With phonons alone in r2SCAN, at 300 K, we obtain for intermetallic CsCaAuHg3 (P3m1) an electron mean free path λ at room temperature (r2SCAN) of 4.4 nm.

With r2SCAN, we obtain for SrHg5 (P6/mmm) a maximum phonon frequency ω_max at the Gamma point (no NAC) of 128 cm⁻¹ and a frequency of the lowest-lying optical mode of -41 cm⁻¹.

Calculations on AlAsO4 (I41md) with r2SCAN yield a DOS effective mass of electrons mde of 0.35 mₑ, an electron effective mass in the lightest direction of 0.33 mₑ, an effective electron mass mn* in the direction of largest mass of 0.37 mₑ, a vertical energy gap from the conduction band edge to the next band up of 2.91 eV, a hole DOS mass of 1.42 mₑ and a lowest hole effective mass in any crystal direction of 1.26 mₑ.

With r2SCAN+rVV10, from the Fermi surface, we obtain for Tl2Ni3IrTe6 (P-3m1) a direction-averaged plasma frequency of 2.54 eV.

Calculations on lead fluoride (PbF2) (P-62m) with r2SCAN yield a density ρ of 8.75 g/cm3 and a cohesion energy of 4.06 eV per atom. Experiment gives PbF2 (phase not stated) a density of 8.24 g/cm³ (293 K, one of two values) and a cohesive energy of 244.2 kcal/mol.

With r2SCAN, we obtain for potassium magnesium aluminum fluoride (KMgAlF6) (Imma) an electronic part of the relative permittivity (εel) of 1.84, a frequency of the lowest-lying optical mode of -48 cm⁻¹ and a maximum phonon frequency ω_max at Γ (with NAC) of 720 cm⁻¹.

Calculations on NaAu(SH)2 (C2) with r2SCAN yield a bulk modulus B0 of 15 GPa.

With r2SCAN, we obtain for CuAl2-type Mo2B an average volume per atom of 12 Å³ per atom. As measured, it has a volume of 12.15 Å³/atom (diffraction).

With r2SCAN, we obtain for lithium barium lutetium fluoride (LiBaLuF6) (P312) (remark: without LO-TO splitting) a maximum zone-center phonon frequency (no LO-TO splitting) of 491 cm⁻¹.

With r2SCAN+rVV10, we obtain for rock-salt LaS (Fm-3m) a net magnetization of 0.0 μB/atom.

With r2SCAN+rVV10, we obtain for sodium samarium selenide (NaSmSe2) (R-3m) an average volume per atom of 26 Å³ per atom.

With r2SCAN, of the electrons alone, at long wavelengths, we obtain for sodium tantalum arsenide (Na7TaAs4) (Pmn21) a birefringence δ of 0.021 and an optical refractive index of 2.569.

Calculations on V3Sn (Pm-3n) with r2SCAN, from the Fermi surface yield a direction-averaged plasma frequency of 0.48 eV.

With r2SCAN+rVV10, we obtain for iridium tantalum telluride (IrTaTe4) (P21/m) a width of the energy window where the principal components of Re ε differ in sign of 0.09 eV, a chroma in the L*a*b* color space of 2, a lightness index L* of 71, a red–green coordinate a* of -2, a CIE 1976 colour parameter b* of 0.00 and a flat-surface solar absorptance of 61 %.

With r2SCAN+rVV10, we obtain for HfIn2SiTe (P4/nmm) a current spin polarization P (majority minus minority) of 0.0 %, an rms group velocity of electrons at the Fermi energy of 8.27 10⁵ m/s, a minimum plasma frequency over all directions of 2.41 eV, a resistivity–mean free path product of 20.8 10⁻¹⁶ Ω m², a resistivity–mean free path product along the most favorable axis of 15.6 10⁻¹⁶ Ω m² and a worst-axis ρλ product of 62.0 10⁻¹⁶ Ω m².

With PBEsol, we obtain for lithium rhodium germanide (Li2RhGe) (F-43m) a logarithmic average phonon frequency ω_log of 14.9 meV, an intrinsic London penetration depth of 35 nm, a coherence length ξ of the defect-free superconductor of 1043 nm and an electron–phonon coupling constant times mean square phonon energy of 225 meV².